r2SCAN run on Ti2CuSb3 (P-4m2) finished: ΔEf = -0.33 eV atom⁻¹
r²SCAN+U+rVV10 run on MgNi2O4(001) (I41/amd) finished: ionization potential = 5.84 eV
r²SCAN+rVV10 run on BaO3Sc (Pm-3m) (remark: with most of the surface rearranged) finished: crystal elongation from the Wulff construction = 1, equilibrium crystal shape (ECS) flatness = 1, weighted surface energy γ̄ (Wulff shape) = 1.012 J/m^2, formation energy of a 5 nm nanoparticle = -3.008 eV atom⁻¹, sphericity of the Wulff shape = 0.97
r2SCAN run on Fe3Pd4 (I4/mmm) finished: volumetric mass density = 10.14 g/cc, signed distance to the hull of all other phases (positive above) = 7 meV atom⁻¹, cohesive energy (E_coh) = 4.48 eV atom⁻¹, DOS(EF) = 0.61 per eV per atom
HSE06 run on O4SrTlV (P212121) finished: calculated E_gap = 4.30 eV
r2SCAN run on O32TiY15 (Cm) finished: volumetric mass density = 5.16 g/cc, signed distance to the hull of all other phases (positive above) = 80 meV atom⁻¹, cohesive energy (E_coh) = 6.45 eV atom⁻¹
r²SCAN+U run on Ba2CrO6W (I4/mmm) finished: net magnetization = 0.00 Bohr magnetons per atom
r²SCAN+U run on LiMo2O4 (Imma) finished: volumetric mass density = 5.24 g/cc, signed distance to the hull of all other phases (positive above) = 33 meV atom⁻¹
r2SCAN run on Nb6FeRh (Pm-3) finished: highest magnetic moment on any atom = 2.65 Bohr magnetons, μ0M = 0.00 T, Fermi-level spin polarization magnitude = 0.00 %, min(E_non-FM) − EFM = -179 meV per magnetic atom
r2SCAN run on ZnSc6S4 (Cmcm), (130) surface finished: adsorption energy of intact NH3 (r²SCAN) = -1.02 eV
r²SCAN+U run on momoiite (Mn3O12Si3V2), neutral O vacancy finished: change in net spin moment caused by a single vacancy = 0.00 Bohr magnetons
r2SCAN run on Sc3Zn (Pm-3m) finished: shear modulus G = 26 GPa, Young's modulus (Y) = 69 GPa
r2SCAN run on Al2DySi2 (P-3m1) finished: cell volume per atom = 19.9 Å³/atom; vs observed: volume 19.93 Å³/atom (diffraction)
the study of doping limits (r²SCAN+rVV10, against HSE06's band edges) run on OPYZn (R-3m) finished: upper limit of the Fermi level under n-type doping, measured down from the CBM = 0.68 eV, p-type doping limit above the VBM = -0.75 eV, doping limit (lesser of n-type and p-type) = -0.75 eV
r2SCAN run on Ta2NbC3 (P-3m1) finished: calculated E_gap = 0.00 eV
HSE06 run on CaNbO4 (P-1) finished: calculated E_gap = 4.71 eV